Simulation summary

Compound  Space group  Theory  Volume [Å³ per atom]  expt.
B2BeC2  No. 164  r²SCAN  7.9  -
O6Sc2W  No. 60  r²SCAN  11.5  -
PdSn4  No. 152  r²SCAN  24.4  PdSn4 (Aea2): volume 23.55 Å³/atom (diffraction)
Ba3OSi  No. 15  r²SCAN+rVV10  36.4  -
B8Cd4PbZr5  No. 156  r²SCAN  14.7  -
C-type AlO9P3  No. 9  r²SCAN  11.5  volume 11.39 Å³/atom (diffraction)
ScAg2In  Fm-3m  r²SCAN  19.1  volume 18.97 Å³/atom (diffraction)
Cs3PbLa4Ta5O21  P1  r²SCAN  18.1  -